Computed values

Task: estimate the optB88-vdW result for K2ReH9 (P-62m).
Answer: volume per atom 11.8 Å³ per atom
In experiments on K2ReH9 (P-62m), the volume is 12.30 Å³/atom (diffraction).

Task: estimate the rev-vdW-DF2 result for Pt2Al3 (P-3m1).
Answer: volume per atom 16.1 Å³ per atom

Q: What does r2SCAN+D4 give for RbOs2O6 (Fd-3m)?
A: The volume per atom is 14.3 Å³ per atom.
In experiments on it, the volume is 14.34 Å³/atom (2 K, diffraction).

Task: estimate the vdW-DF3-opt2 result for Li₂In₂SiSe₆ (Cc).
Answer: volume per atom 25.1 Å³ per atom
Measurements on it find a volume of 25.07 Å³/atom (296 K, diffraction).

Q: What does BEEF-vdW give for Ag₂MoO₄ (Fd-3m)?
A: The volume per atom is 15.5 Å³ per atom.
In the lab, it shows a volume of 14.45 Å³/atom (298 K, diffraction).

Task: estimate the PBE result for perovskite RbMnF₃.
Answer: volume per atom 15.9 Å³ per atom

Q: What does BLYP give for full-Heusler Ni₂VSn?
A: The volume per atom is 14.6 Å³ per atom.
Experimentally, it has a volume of 13.74 Å³/atom (diffraction).

Q: What does r2SCAN+rVV10 give for C15 NbCr₂ (Fd-3m)?
A: The volume per atom is 13.7 Å³ per atom.
Experimentally, it has a volume of 14.13 Å³/atom (diffraction).

Q: What does LDA give for FeO (Fm-3m)?
A: The volume per atom is 8.8 Å³ per atom.
In experiments on it, the volume is 10.12 Å³/atom (298 K, diffraction).

Q: What does OFR2 give for δ-MoN (P63mc)?
A: The volume per atom is 10.0 Å³ per atom.
Measurements on MoN (P63mc) find a volume of 10.01 Å³/atom (diffraction).

Q: What does LAK give for Ba₂YCu₄O₈ (Cmmm)?
A: The volume per atom is 14.0 Å³ per atom.
As measured, Ba2YCu4O8 (Cmmm) has a volume of 13.42 Å³/atom (11 K, diffraction).

Task: estimate the PBEsol result for KSb (P2₁/c).
Answer: volume per atom 37.4 Å³ per atom
As measured, it has a volume of 37.39 Å³/atom (diffraction).

Task: estimate the PBEsol result for B2 IrAl (Pm-3m).
Answer: volume per atom 13.4 Å³ per atom

Q: What does PBE give for antifluorite Na₂Se?
A: The volume per atom is 26.8 Å³ per atom.
Experimentally, it has a volume of 26.31 Å³/atom (diffraction).

Task: estimate the HSE06+D3 result for PtSe₂ (P-3m1).
Answer: volume per atom 19.1 Å³ per atom
Experiment gives PtSe2 (P-3m1) a volume of 20.18 Å³/atom (diffraction).

Task: estimate the r2SCAN result for B2 RuGa (Pm-3m).
Answer: volume per atom 13.5 Å³ per atom
As measured, RuGa (Pm-3m) has a volume of 13.64 Å³/atom (diffraction).